DFT results

Crystal; Symmetry; Theory; Atomic volume [Å³/atom]; experiment
Zn₂Pd₂Ac; No. 139; DFT-r2SCAN; 20.4; -
spinel Al₂ZnS₄; -; DFT-r2SCAN; 17.9; volume 17.88 Å³/atom (diffraction)
full-Heusler MnNi₂Sb; -; DFT-r2SCAN; 13.7; volume 13.50 Å³/atom (diffraction)
NiNdSb; No. 194; DFT-PBE; 22.9; -
Bi₂LaO₄Br; No. 123; r2SCAN+D4; 18.3; -
LiBaPt2Al2; P-3m1; r2SCAN+rVV10; 20.5; -
LaAgTe2; P-421m; r2SCAN+rVV10; 33.2; -
GaCsF₄; No. 123; DFT-r2SCAN; 16.2; -
Ba2Ca(O2)3; P21/c; r2SCAN+rVV10; 15.3; -
Be; No. 229; DFT-r2SCAN; 7.8; Be (P63/mmc): volume 8.11 Å³/atom (diffraction)
TaAlN₂; No. 194; DFT-r2SCAN; 9.4; -
Ru₃Ge₅As₂; No. 217; DFT-r2SCAN; 16.2; -
IrNaS₂; No. 166; r2SCAN+rVV10; 17.5; -
tetragonal Pb₂CsCl₅; -; r2SCAN+rVV10; 29.6; volume 30.19 Å³/atom (223 K, diffraction)
Pt₂Pr₃P; No. 65; DFT-r2SCAN; 25.5; -
Sr2ThC6; P-1; r2SCAN+rVV10; 18.0; -
Ca3O(OH)4; R-3m; vdW-DF-cx; 11.0; -
Tl₂Hf₂S; No. 164; DFT-r2SCAN; 21.8; -
Ce₄H₇N₇; No. 8; r2SCAN+rVV10; 10.9; -
Zr₂N₂Te; No. 164; DFT-r2SCAN; 16.8; -
Ni₄La₃Si₄; No. 139; DFT-r2SCAN; 18.4; -
Cu₂GdLiP₂; No. 164; DFT-r2SCAN; 15.1; -
SnRbBr₃; No. 36; r2SCAN+rVV10; 34.4; -
Ir₃Mn₂Re; No. 123; DFT-r2SCAN; 13.9; -